Simulation summary

We ran r²SCAN on a (110) surface slab of MgLaNiAl (about 8 Å thick (on the ordered crystal's own axes), with Tl for the outermost Al) and found that its electronic DOS in a window of about ±0.2 eV centered on the Fermi energy is 0.781 states/eV per atom. We ran GGA-PBEsol on an ordered W0.5Mo0.5(010) slab (No. 67) (6.7 Å film) and found that its electronic DOS in a window of about ±0.2 eV centered on the Fermi energy is 0.947 states/eV per atom. When CeIrGe3 (No. 107) is calculated with r²SCAN, the electronic DOS in a window of about ±0.2 eV centered on the Fermi energy is 1.570 states/eV per atom, the spin polarisation near the Fermi level is 76.79 % and the maximum site-projected spin moment is 0.638 Bohr magnetons. Experiment gives it an ordered moment of 0.62 μB (for Ce, 1.5 K, powder neutron diffraction). We ran TM on the (100) surface of CaAu2Si2 (I4/mmm) (12.9 Å film) and found that its electronic DOS in a window of about ±0.2 eV centered on the Fermi energy is 0.388 states/eV per atom. When Ca2Rh2Sb (No. 15) is calculated with r²SCAN, the electronic DOS in a window of about ±0.2 eV centered on the Fermi energy is 0.292 states/eV per atom. When a Ti4Ir2Co(0001) slab (No. 166) (13.8 Å film) is calculated with HSE, the electronic DOS in a window of about ±0.2 eV centered on the Fermi energy is 0.399 states/eV per atom, the spin polarisation near the Fermi level is 36.89 % and the maximum site-projected spin moment is 1.846 Bohr magnetons. We ran GGA-PBEsol on a BaCa2Zn2Ga2(11-20) slab (No. 166) (4.5 Å film) and found that its electronic DOS in a window of about ±0.2 eV centered on the Fermi energy is 0.686 states/eV per atom. We ran HISS on an Ir2NiGe4(110) slab (No. 12) (10.1 Å film) and found that its electronic DOS in a window of about ±0.2 eV centered on the Fermi energy is 0.291 states/eV per atom. When an YCo2Ga2(100) slab (No. 139) (4.0 Å film) is calculated with HSEsol, the electronic DOS in a window of about ±0.2 eV centered on the Fermi energy is 0.514 states/eV per atom, the spin polarisation near the Fermi level is -11.99 % and the maximum site-projected spin moment is 1.733 Bohr magnetons. When a Mg2In7(0001) slab (No. 162) (7.3 Å film) is calculated with r²SCAN (remark: doubtful: the k-mesh, or the interpolation on it, may be too coarse), the electronic DOS in a window of about ±0.2 eV centered on the Fermi energy is 0.462 states/eV per atom. We ran GGA-PBEsol on a RhCu4Al5(110) slab (No. 83) (9.3 Å film) and found that its electronic DOS in a window of about ±0.2 eV centered on the Fermi energy is 0.339 states/eV per atom. We ran r2SCAN+rVV10 on a Hf3CoGe2(100) slab (No. 62) (10.5 Å film) and found that its electronic DOS in a window of about ±0.2 eV centered on the Fermi energy is 0.625 states/eV per atom. When Ca6AuSb2 (No. 189) is calculated with r²SCAN (remark: doubtful: the k-mesh, or the interpolation on it, may be too coarse), the electronic DOS in a window of about ±0.2 eV centered on the Fermi energy is 0.250 states/eV per atom. When a (10-10) surface slab of Mg3Ir2PdIn3 (about 13 Å thick (on the ordered crystal's own axes)) is calculated with optB86b-vdW, the electronic DOS in a window of about ±0.2 eV centered on the Fermi energy is 0.420 states/eV per atom. We ran rMS-RPBEl on the (110) surface of Au2GaSb (I-42d) (6.4 Å film) and found that its electronic DOS in a window of about ±0.2 eV centered on the Fermi energy is 0.355 states/eV per atom. We ran r2SCAN+rVV10 on a MgNiSn2(100) slab (No. 65) (11.5 Å film) and found that its electronic DOS in a window of about ±0.2 eV centered on the Fermi energy is 0.499 states/eV per atom. When an Y2PtSi(001) slab (No. 11) (7.3 Å film) is calculated with GGA-PBEsol (remark: doubtful), the electronic DOS in a window of about ±0.2 eV centered on the Fermi energy is 0.359 states/eV per atom. We ran r²SCAN on an YNiIn(10-10) slab (No. 189) (19.1 Å film) and found that its electronic DOS in a window of about ±0.2 eV centered on the Fermi energy is 0.767 states/eV per atom. We ran HSE on a Zr2ZnIn(100) slab (No. 139) (10.8 Å film) and found that its electronic DOS in a window of about ±0.2 eV centered on the Fermi energy is 0.752 states/eV per atom. When a TaAsTe(001) slab (No. 71) (6.4 Å film) is calculated with r2SCAN+SOC (remark: doubtful), the electronic DOS in a window of about ±0.2 eV centered on the Fermi energy is 0.572 states/eV per atom. When the (001) surface of Ba2AuO4 (I4/mmm) (12.9 Å film) is calculated with HSE, the electronic DOS in a window of about ±0.2 eV centered on the Fermi energy is 0.048 states/eV per atom. We ran LDA on the (0001) surface of VSn2 (P6422) (12.1 Å film) and found that its electronic DOS in a window of about ±0.2 eV centered on the Fermi energy is 1.085 states/eV per atom, its spin polarisation near the Fermi level is 12.47 % and its maximum site-projected spin moment is 1.848 Bohr magnetons. We ran HSE on a hcp Ca(0001) slab (9.6 Å film) (remark: doubtful) and found that its electronic DOS in a window of about ±0.2 eV centered on the Fermi energy is 1.154 states/eV per atom. When the (001) surface of Hf5TaRu6 (Immm) (13.6 Å film) is calculated with r2SCAN+SOC (remark: doubtful), the electronic DOS in a window of about ±0.2 eV centered on the Fermi energy is 0.488 states/eV per atom. When a PtAu3In2(100) slab (No. 12) (19.0 Å film) is calculated with HSE, the electronic DOS in a window of about ±0.2 eV centered on the Fermi energy is 0.258 states/eV per atom. When Ti3MoAl2 (No. 164) is calculated with GGA-PBEsol, the electronic DOS in a window of about ±0.2 eV centered on the Fermi energy is 0.448 states/eV per atom. When a MgZnIn(11-20) slab (No. 187) (11.6 Å film) is calculated with r²SCAN, the electronic DOS in a window of about ±0.2 eV centered on the Fermi energy is 0.375 states/eV per atom. When Ti4Ru5Sn (No. 123) is calculated with GGA-PBEsol, the electronic DOS in a window of about ±0.2 eV centered on the Fermi energy is 0.212 states/eV per atom. We ran r2SCAN+SOC on the (010) surface of NbPtGe (P21/m) (3.9 Å film) and found that its electronic DOS in a window of about ±0.2 eV centered on the Fermi energy is 0.712 states/eV per atom. When an ordered Zr0.5Ti0.5N(10-10) slab (No. 164) (6.3 Å film) is calculated with LDA (remark: doubtful), the electronic DOS in a window of about ±0.2 eV centered on the Fermi energy is 0.507 states/eV per atom. When a Ca4Pt2Pd(10-11) slab (No. 166) (8.3 Å film) is calculated with MS1, the electronic DOS in a window of about ±0.2 eV centered on the Fermi energy is 0.462 states/eV per atom. We ran GGA-PBEsol on an ordered Ti2Ge0.5Si0.5(101) slab (No. 124) (3.9 Å film) and found that its electronic DOS in a window of about ±0.2 eV centered on the Fermi energy is 1.499 states/eV per atom.